cubic bismuth orthoborate (BiBO3) (P213)
functional: hybrid DFT (HSE06)
theoretical band gap: 5.5 eV

tetragonal SrZnSbF (P4/nmm)
functional: DFT (r2SCAN)
theoretical band gap: 0.2 eV

triclinic MnMoO4F2 (P1)
functional: r2SCAN+U
theoretical band gap: 1.6 eV

hexagonal Nb2VOs3 (P63/mmc)
functional: DFT (r2SCAN)
theoretical band gap: 0.0 eV

orthorhombic Pr2Co2Al (Immm)
functional: DFT (PBE)
remark: 4f levels left out
theoretical band gap: 0.0 eV

monoclinic AgAuS (P21)
functional: hybrid DFT (HSE06)
theoretical band gap: 2.1 eV

Cs2LiAl3F12 (P4332)
functional: r2SCAN0
theoretical band gap: 10.9 eV

BaSb2O4 (P-1)
functional: DFT (r2SCAN)
theoretical band gap: 2.5 eV

tetragonal Fe2OCl2 (I4/mmm)
functional: r2SCAN+U
theoretical band gap: 2.7 eV

La2BrCl2 (C2/m)
functional: hybrid DFT (HSE06)
theoretical band gap: 0.8 eV

monoclinic Li7Ag5Se6 (C2)
functional: hybrid DFT (HSE06)
theoretical band gap: 1.8 eV

tetragonal CsInO2 (P4/nmm)
functional: hybrid DFT (HSE06)
theoretical band gap: 2.3 eV

tetragonal Cs2MgPuO6 (I4/mmm)
functional: hybrid DFT (HSE06)
theoretical band gap: 0.0 eV

monoclinic diiron trioxide (Fe2O3) (C2/m)
functional: PBE+U
theoretical band gap: 1.7 eV
measured: Fe2O3 (phase not stated): band gap 2.2 eV (bulk)

monoclinic ordered Cs0.5K0.5Au (C2/c)
functional: hybrid DFT (HSE06)
theoretical band gap: 1.5 eV

CsBaSb (F-43m)
functional: DFT (r2SCAN)
theoretical band gap: 1.2 eV

Na3AuS2 (R-3c)
functional: hybrid DFT (HSE06)
theoretical band gap: 3.4 eV

hexagonal ZnIn2P2 (P-6m2)
functional: hybrid DFT (HSE06)
theoretical band gap: 1.0 eV

tetragonal CsAgO (I4/mmm)
functional: hybrid DFT (HSE06)
theoretical band gap: 2.8 eV

K3InBrCl3 (Pm-3m)
functional: hybrid DFT (HSE06)
theoretical band gap: 3.1 eV

orthorhombic RhSbSe (Pca21)
functional: r2SCAN+D4
theoretical band gap: 0.8 eV

monoclinic MnHfF8 (C2/c)
functional: r2SCAN+rVV10
theoretical band gap: 2.9 eV

cubic ScNbTc4 (F-43m)
functional: DFT (r2SCAN)
theoretical band gap: 0.0 eV

orthorhombic antimony telluride iodide (SbTeI) (Pnma)
functional: DFT (r2SCAN)
theoretical band gap: 1.3 eV
measured: SbTeI (phase not stated): optical gap 1.25 eV (along c, E parallel to c)

tetragonal CsHfF5 (P4/mmm)
functional: hybrid DFT (HSE06)
theoretical band gap: 8.7 eV

monoclinic KRe3O2N4 (Cm)
functional: r2SCAN+rVV10
theoretical band gap: 1.0 eV

SrZnSi (P63/mmc)
functional: hybrid DFT (HSE06)
theoretical band gap: 0.0 eV

pyrite-type CdS2 (Pa-3)
functional: DFT (PBE)
theoretical band gap: 1.1 eV

rhombohedral K3ZrBBr10 (R3c)
functional: hybrid DFT (HSE06)
theoretical band gap: 4.1 eV

tetragonal yttrium orthoniobate
functional: DFT (PBE)
theoretical band gap: 3.9 eV
measured: YNbO4 (C2/c): band gap 4.1 eV (powder, absorption edge and luminescence excitation)

tetragonal potassium magnesium orthovanadate (KMgVO4) (I-4)
functional: hybrid DFT (HSE06)
theoretical band gap: 5.5 eV

monoclinic Cs2Hf2O5 (C2/m)
functional: hybrid DFT (HSE06)
theoretical band gap: 5.4 eV